KAgCO3 (Ibca): calculated and measured properties

Volume
- calculated, r²SCANh: 14.36 Å³/atom
- calculated, r²SCAN+rVV10: 13.89 Å³/atom
- calculated, r²SCAN: 14.34 Å³/atom
- lab: 14.58 Å³/atom (293 K, diffraction)